Simulation summary

With GGA-PBEsol, we obtain for ordered Sc0.25In0.25Al0.5N (C2/m) (+0.8% biaxial strain in the (100) plane) a volume per atom of 10 Å³/atom.
With GGA-PBEsol, we obtain for MnAu4 (C2/m) (remark: not the ground state) a volume per atom of 16 Å³/atom.
Experimentally, Cl (Cmce) has a volume of 28.86 Å³/atom (113 K, diffraction). With PET-MAD-S 1.6+D3(BJ) (machine-learned potential), we obtain for Cl (R-3m) a volume per atom of 28 Å³/atom.
Calculations on ordered HfPtZn0.5Hg0.5 (C2/m) (-0.8% biaxial strain in the (001) plane) with GGA-PBEsol yield a volume per atom of 17 Å³/atom.